Calculations on Sr<sub>2</sub>Lu<sub>2</sub>Cu<sub>2</sub>Se<sub>3</sub>S<sub>3</sub> [Cm] with r²SCAN yield a conduction-band effective mass of 0.57 m_e.
With r²SCAN, we obtain for VGe<sub>2</sub> [Fddd] a calculated bandgap energy of 0.00 eV.
With CAM-B3LYP, we obtain for GaAl<sub>2</sub>As<sub>3</sub> [C222<sub>1</sub>] a calculated E<sub>g</sub>^dir of 4.690 eV.
With DFT-LDA, we obtain for W<sub>3</sub>Ta [Pm-3n] a density of states within about 0.2 eV of the Fermi energy of 0.686 states/eV per atom.
Measurements on La2S3 (phase not stated) find a band gap of 2.77 eV. Calculations on La<sub>2</sub>S<sub>3</sub> [R-3] with HSE yield a calculated bandgap energy of 3.58 eV.
With HSE, we obtain for Cs3Ag2I [P4/mmm] an a of 4.601 Å, a c lattice constant of 13.85 Å, a D<sub>calc</sub> of 4.199 g/cm³ and an average nearest-neighbor distance of 3.970 Å.
When PbCl4 (C2/c) at ambient pressure is measured, the volume is 30.40 Å³/atom (150 K, diffraction). With HSE06+D3, we obtain for PbCl<sub>4</sub> [I-42m] (at 6 GPa) a volume of 24.1 Å³/atom.
Calculations on SrCoO<sub>6</sub>I [P312] with BLYP (remark: without LO-TO splitting) yield a highest Γ-point phonon frequency of 613 cm-1.
Calculations on CaSc<sub>2</sub>O<sub>4</sub> [P2<sub>1</sub>/m] with LMBJ (remark: doubtful) yield a directionally averaged hole effective mass (harmonic mean) of 1.520 m_e.
Calculations on Bi2SO6 [C2/c] with r²SCAN (remark: without LO-TO splitting) yield a highest Γ-point phonon frequency of 1123 cm-1.
Calculations on CdSn<sub>2</sub>I<sub>6</sub> [C2/m] (+0.5% uniaxial strain along [100]) with HISS yield a calculated bandgap energy of 2.46 eV.
Experiment gives Zn2SiO4 (R-3) a volume of 12.42 Å³/atom (diffraction). With r²SCAN, we obtain for Zn2SiO4 [Cmmm] a volume of 9.6 Å³/atom.